DFT results

[DFT (PBE)] GeSb2Se2Te2, 2D form, +1.5% biaxial strain in its plane (remark: doubtful): E_vac − E_CBM = 5.47 eV
[MACE-MPA-0 (machine-learned potential)] Mo2Ru3 in P-3m1, #164: volume = 14.7 Å3/atom
[PW91] AsBiCu2Mn2 in P4mm, #99 (remark: doubtful: it includes the strain energy of another functional's geometry): formation enthalpy = 0.23 eV/atom
[HSE06 hybrid DFT] GaN6Sc2Y3 in P3m1, #156: calculated band gap = 1.23 eV
[MACE-MPA-0 (machine-learned potential)] Ag2NiSn in Pm: Hill-averaged shear modulus G_H = 18.40 GPa, isotropic Young's modulus in the Voigt–Reuss–Hill (VRH) scheme = 51.24 GPa
[r2SCAN meta-GGA] Bi2SeTe2, 2D form, +1.5% biaxial strain in its plane: electron effective mass = 0.10 m₀
[DFT (PBE)] rock-salt BrRb in Fm-3m, #225, +2% biaxial strain in the (001) plane: electron effective mass = 0.39 m₀
[DFT (PBE)] AlNaO2 in R-3m, #166 (remark: without LO-TO splitting): ω_max(Γ) = 667 1/cm
[DFT (PBE)] diamond (C) (remark: without LO-TO splitting): ω_max(Γ) = 1291 1/cm; vs experiment: highest zone-centre phonon 1332 cm⁻¹ (diamond, single crystal, T2g, Raman)
[r2SCAN meta-GGA] CeO6Th2 in Immm, #71, +0.8% uniaxial strain along [001] (remark: doubtful): hole conductivity effective mass (directional harmonic mean) = 1.302 m₀
[r2SCAN meta-GGA] beta-Fe2O5P in I41/amd, #141: a = 5.340 angstrom, c lattice constant = 12.49 angstrom, crystallographic density D_x = 4.152 g cm⁻³, ⟨d_NN⟩ = 1.726 angstrom, distance from oxygen to the closest atom in its first coordination shell = 1.529 angstrom, distance from oxygen to the furthest atom in its first coordination sphere = 2.054 angstrom; vs experiment: a = 5.342, c = 12.485 Å (17 K, diffraction); Fe2O5P (Pnma): density 4.18 g/cm³ (single crystal, direct density measurement)
[GW (G0W0@PBEsol)] 4H-SiC in P63mc, -1.6% uniaxial strain along [0001]: calculated band gap = 3.04 eV; vs experiment: unstrained SiC (4H, P63mc): band gap 3.2 eV (scanning tunnelling spectroscopy)
[DFT (PBEsol)] S2SeZn3 in P3m1, #156, at 3 GPa: calculated minimum vertical band gap = 1.641 eV
[DFT-LDA] L12 Al3Lu (remark: doubtful): mean Fermi velocity ⟨v_F⟩ = 7.592 10⁵ m/s
[PBE0] Cd3S2Te in P3m1, #156: calculated minimum vertical band gap = 1.504 eV
[SevenNet-l3i5 (machine-learned potential)] ordered InSb0.5As0.5 in P-4m2, #115: formation enthalpy = -0.17 eV/atom
[DFT (PBEsol)] MgS4Te2Zn5 in P3m1, #156, +4.5% biaxial strain in the (0001) plane, other dimensions held: E_strained − E_unstrained = 34.66 meV/atom, avg. in-plane stress (+ = tension) = 5.077 GPa
[DFT (PBE)] Al4MoNb in F222, #22, at 5 GPa: calculated band gap = 0.00 eV
[r²SCAN+rVV10] GeMoSi5W2 in Cm, #8, +3% biaxial strain in the (100) plane, other dimensions held: N(E) within ~0.2 eV of E_F = 0.092 states/eV per atom
[DFT (PBEsol)] Ag7InO4 in R-3m, #166: electron effective mass = 0.22 m₀
[DFT (PBEsol)] NiSi2Zr in Pmn21, #31: distance from zirconium to the furthest atom in its first coordination sphere = 3.395 angstrom
[WC] RuCu3 in Pmmm: volume = 12.1 Å3/atom
[r2SCAN meta-GGA] ordered Ta0.5Nb0.5Si in Immm, #71: formation enthalpy = -0.28 eV/atom
[r²SCAN+rVV10] AlLi2Pd in F-43m, #216 (remark: without LO-TO splitting): ω_max(Γ) = 444 1/cm
[MACE-MPA-0 (machine-learned potential)] MgZnO2 in C2/c: ΔE vs. C2/m order = 0.123 meV/atom
[DFT (PBE)] C7Si5 in Cm: calculated band gap = 0.00 eV
[DFT (PBE)] ordered Sn0.5Si0.5HfO4 in Immm, #71: electron effective mass = 0.38 m₀
[mBJ] BaO6PbTi2 in P4/mmm, #123: calculated minimum vertical band gap = 2.587 eV
[DFT (PBE)] Cr7W6 in R-3m, #166, -0.75% biaxial strain in the (0001) plane (remark: doubtful: the average over energy may be far from the value at the Fermi level itself, and can even change the other way): N(E) within ~0.4 eV of E_F = 1.054 states/eV per atom
[DFT (PBEsol)] O6ScSn2Ta in P4/mmm, #123: volume = 13.1 Å3/atom
[MS2] NbRu3Si3Zr2 in Amm2, #38: N(E) within ~0.2 eV of E_F = 0.581 states/eV per atom
[SevenNet-l3i5 (machine-learned potential)] CN2Ta3 in Imm2, #44, Imm2 order with 50% unlike pairs: volume = 11.1 Å3/atom